According to DFT-LDA, Ba$_4$B$_{11}$O$_{20}$F in Cmc2$_1$ has a lattice constant a of 18.632 Å, a lattice constant b of 10.506 Å and a lattice constant c of 8.498 Å. In experiments on it, a = 18.811, b = 10.715, c = 8.603 Å (296 K, diffraction, on the paper's own axes).